Computed values

PBEsol predicts that AlTaO$_{4}$ in C2/m, No. 12 has a calculated bandgap of 4.13 eV.
LDA gives PdPtGe$_{2}$ in Pmn2$_{1}$, No. 31 a calculated bandgap of 0.00 eV.
WC gives the (11-20) surface of CsKBr2 in R-3m (5.0 Å film) a calculated bandgap of 4.18 eV.
As measured, GaS (3-layer polytype, R3m) has a band gap of 2.53 eV (nanostructure, optical). HSE06@PBE gives a two-dimensional (2D) nanosheet of GaS in R3m, No. 160 (1 layer thick) a calculated bandgap of 3.34 eV.
PBE0+D3(BJ)-ATM predicts that In$_{2}$Ga$_{4}$ScAlO$_{12}$ in P1, No. 1 has a calculated bandgap of 4.62 eV.
When bulk AgO4I (I41/a) is measured, the optical gap is 1.69 eV (powder, direct, UV-vis diffuse reflectance). HSE06@PBE gives the (110) surface of AgO4I in I-42m (7.4 Å film) a calculated bandgap of 2.16 eV.
PBEsol predicts that HfRhSi in P-62m has a calculated bandgap of 0.00 eV.
In experiments on bulk SiO2 (quartz, P3121), the band gap is 9.0 eV (approximate). HSE06@PBE predicts that the (0001) facet of alpha-quartz SiO$_{2}$ (d$_{slab}$ = 9.1 Å) has a calculated bandgap of 5.73 eV.
AM05 gives the (101) facet of NbNiSi in P4$_{2}$/mmc, No. 131 (d$_{slab}$ = 9.9 Å) a calculated bandgap of 0.00 eV.
mBJ predicts that spinel ZnGa$_{2}$O$_{4}$ in Fd$\bar{3}$m, No. 227 has a calculated bandgap of 4.35 eV.
HSE06 predicts that BaSr$_{2}$Ti$_{3}$O$_{9}$ in P$\bar{3}$m1, No. 164 has a calculated bandgap of 3.29 eV.
LDA predicts that MoSeTe in P63mc has a calculated bandgap of 0.56 eV.
HSE06@PBE gives a thin film exposing the (10$\bar{1}$0) face of GaSb (thickness ≈ 11 Å, As substituted for the outermost Sb) a calculated bandgap of 1.11 eV.
LDA predicts that Mg$_{2}$H$_{2}$O$_{3}$ in P$\bar{3}$m1, No. 164 has a calculated bandgap of 4.01 eV.
r2SCAN+rVV10 gives ordered Ta$_{0.5}$Nb$_{0.5}$N in Amm2, No. 38 a calculated bandgap of 0.00 eV.
PBEsol gives the (110) facet of CuSn$_{4}$ in Ccce, No. 68 (d$_{slab}$ = 5.6 Å) a calculated bandgap of 0.00 eV.
PW91 predicts that CsCd$_{4}$P$_{3}$ in R$\bar{3}$m, No. 166 has a calculated bandgap of 0.00 eV.
Measurements on bulk PbS0.5Se0.5 (alloy, Fm-3m) find a band gap of 0.33 eV (300 K). HSE06 gives the (100) facet of ordered PbS$_{0.5}$Se$_{0.5}$ in Pmn2$_{1}$, No. 31 (d$_{slab}$ = 8.6 Å) a calculated bandgap of 1.58 eV.
GW (G₀W₀@PBE) gives ordered GeS$_{0.5}$Te$_{0.25}$Se$_{0.25}$ in Pm, No. 6 a calculated bandgap of 1.07 eV.
HSE06@PBE predicts that the (110) facet of CaHF in F$\bar{4}$3m, No. 216 (d$_{slab}$ = 9.7 Å) has a calculated bandgap of 4.87 eV.
PBEsol predicts that HfMoFe$_{4}$ in P6$_{3}$mc, No. 186 (remark: doubtful) has a calculated bandgap of 0.00 eV.
Experimentally, bulk CoB (Pnma) has a band gap of 0 eV (a metal, no gap). r2SCAN predicts that the (100) facet of CoB in Pnma, No. 62 (d$_{slab}$ = 10.2 Å) has a calculated bandgap of 0.00 eV.
HSE06@PBE predicts that the (010) surface of TaNbO5 in P21/m (7.7 Å film) has a calculated bandgap of 4.39 eV.
In experiments on bulk LiCl (Fm-3m), the band gap is 9.4 eV. HSEsol predicts that the (001) surface of rock-salt LiCl in Fm-3m (5.1 Å film) has a calculated bandgap of 7.02 eV.
In experiments on bulk NbRu3 (phase not stated), the band gap is 0 eV (a metal, no gap). PBE predicts that the (111) facet of L12 NbRu$_{3}$ (d$_{slab}$ = 4.5 Å) has a calculated bandgap of 0.00 eV.
In experiments on InP (P63mc), the band gap is 1.42 eV (nanostructure, 300 K, photoluminescence). HSE06@PBE gives the (10-10) surface of wurtzite InP in P63mc (14.6 Å film) a calculated bandgap of 1.43 eV.
optB88-vdW gives a (100) film of Pt2Ni3 (about 8 Å thick ({211} on the underlying cubic axes), with Au for the outermost Pt) a calculated bandgap of 0.00 eV.
When bulk BiSbSe2Te (phase not stated) is measured, the band gap is 0.3 eV (single crystal, approximate, bulk gap of topological insulator). HSE06@PBE predicts that a two-dimensional (2D) nanosheet of BiSbSe$_{2}$Te in P2/m, No. 10 (1 layer thick) has a calculated bandgap of 1.38 eV.
PBEsol predicts that a (111) film of Ag3Au (about 7 Å thick, with Mg for the outermost Ag) has a calculated bandgap of 0.00 eV.
HSE06@PBE gives a two-dimensional (2D) nanosheet of Sn$_{2}$GeS$_{2}$Se$_{4}$ in Cm, No. 8 (2 monolayers) a calculated bandgap of 0.88 eV.
HSE06 predicts that InScGaAlO$_{6}$ in Cm, No. 8 has a calculated bandgap of 4.49 eV.
PBE predicts that a thin film exposing the (001) face of IrCoSi$_{2}$ (thickness ≈ 9 Å, Pt substituted for the outermost Ir) has a calculated bandgap of 0.00 eV.